DFT results

compound	space group	system	functional	result	measured
InGaSSe	Pmn2_1, orthorhombic	(100) surface, film 7.8 angstroms in thickness	PBEsol	surface energy per unit area 0.4 J/m²	-
NbOBr2 (niobium oxide dibromide)	C2, monoclinic	free-standing 2D crystal, layer count 2	HSE06+D3	calculated band gap Eg 1.9 eV	-
HfFeIrGa	F-43m, cubic	(110) surface, film 8.7 angstroms in thickness	HSE03	largest on-site spin moment 3.217 μ_B	-
Tl5InS4	C2/m, monoclinic	free-standing 2D crystal, layer count 2	LDA	electron affinity (EA) 4.2 eV	-
Ti3Mo3PtAl	R3, rhombohedral	-	OFR2	D(E) averaged from about 0.4 eV below to about 0.4 eV above EF 0.931 states/eV per atom	-
VGe2O6	C2/c	(001) surface, 5.2 Å film	PBEsol	valence band maximum below the vacuum level 5.8 eV	-
Cu2ZnGeS2Se2	P1, triclinic	-	HSE06	calculated band gap Eg 1.3 eV	Cu2ZnGeS2Se2 (alloy, I-4): band gap 1.69 eV (film, external quantum efficiency edge)
RuPt2	I4/mmm	(001) surface, 17.5 Å film	PBEsol	E_vac − EF 5.6 eV	-
W2OF8	C2/m, monoclinic	neutral missing F atom (site 3 of 3), supercell of 33 atoms	OFR2	calculated widest band gap in the vicinity of the Fermi level 4.160 eV; calculated E_gap (HOMO-LUMO) 0.000 eV	-
CaScAuSe3	P2_1/m, monoclinic	K dopant on a Ca site, 1 of 4 replaced	PET-OMat-S (machine-learned potential)	substitutional energy 1.8 eV	-
CaGe2O5	P-1	C substituting for O (site 4 of 5), 5% C	HSE06	calculated widest band gap in the vicinity of the Fermi level 3.479 eV; calculated E_gap (HOMO-LUMO) 3.479 eV; total magnetic moment per cell 2 μ_B	-
InSbSnS	R3m, rhombohedral	(11-20) surface, film 9.5 angstroms in thickness	r2SCAN	surface energy per unit area 0.3 J/m²	-